Simulation summary

formula, symmetry, system, experiment, method, remark, Debye temperature from elastic wave velocities [K]
tetragonal LuFeNO, "P4/mmm, tetragonal", -, -, DFT (r2SCAN), doubtful, 457.9
orthorhombic Y3Li4Ge4, "Immm, orthorhombic", in the Y3Cu4Ge4 lattice, -, DFT (PBEsol), -, 442.2
rhombohedral ZnSe, "R3m, rhombohedral", -, "ZnSe (F-43m): Debye temperature = 289 K (calorimetric, low-temperature heat capacity)", hybrid DFT (HSE06), -, 275.0
tetragonal Cs3NbO4, "I-42m, tetragonal", -, -, DFT (r2SCAN), -, 132.2
orthorhombic In4GaP3As2, "Imm2, orthorhombic", -, -, PET-OMat-S (machine-learned potential), -, 280.6
orthorhombic Sr2PdGa3, "Fmmm, orthorhombic", -, -, PET-MAD-S 1.6 (machine-learned potential), -, 210.9
orthorhombic CsRbAgBi, "Ama2, orthorhombic", -, -, PET-MAD-S 1.6 (machine-learned potential), -, 102.6
monoclinic Zn2MgWO6, "P21/c, monoclinic", -, -, SevenNet-l3i5 (machine-learned potential), -, 469.5